Calculated properties

We ran HSE on Zr3TiNb4O12N4 (P1) and found that its theoretical least direct gap is 3.21 eV, its theoretical band gap with spin-orbit coupling is 3.13 eV, its density is 5.97 g/cm³ and its energy above competing phases is 22 meV/atom.
We ran HSE on NF3 (R3m) and found that its theoretical least direct gap is 9.27 eV.
We ran HSE on Sn3SeS2 (Pnma) and found that its theoretical least direct gap is 1.34 eV.
We ran PBE0 on NaScTi2O6 (Pmc21) and found that its theoretical least direct gap is 5.35 eV, its density is 4.16 g/cm³ and its energy above competing phases is 15 meV/atom.
When BaNiF6 (R-3m) is calculated with HSE, the theoretical least direct gap is 4.02 eV and the theoretical band gap with spin-orbit coupling is 4.01 eV.
We ran HSE on Ca2Ti3O8 (Cmmm) and found that its theoretical least direct gap is 3.53 eV.
We ran HSE on Ag2BeSiS4 (I-42m) and found that its theoretical least direct gap is 2.75 eV, its density is 4.11 g/cm³ and its energy above competing phases is 60 meV/atom.
We ran HSE on MgAl2BiSbTe (P3m1) and found that its theoretical least direct gap is 1.20 eV.
When Cs2Hg2CdTe3S (C2/m) is calculated with HSE, the theoretical least direct gap is 2.19 eV and the theoretical band gap with spin-orbit coupling is 1.99 eV.
We ran HSE on NaSrLaZn3O6 (P212121) and found that its theoretical least direct gap is 3.67 eV.
Measurements on SiO2 (P42/mnm) find an optical gap of 8.75 eV (single crystal, 290 K, optical absorption threshold). We ran r²SCAN on α-quartz SiO2 (P3221) and found that its theoretical least direct gap is 6.89 eV.
We ran HSE on ZnBe15O16 (P3m1) and found that its theoretical least direct gap is 3.69 eV.
We ran HSE on K2GaAlSn4 (P21) and found that its theoretical least direct gap is 1.19 eV.
When CsAgIn2Te4 (P3121) is calculated with HSE, the theoretical least direct gap is 0.94 eV.
We ran r²SCAN on TlPb2LaSnSe5 (R3m) and found that its theoretical least direct gap is 0.95 eV.
When LiLuPt2Be8 (R3m) is calculated with HSE, the theoretical least direct gap is 1.11 eV.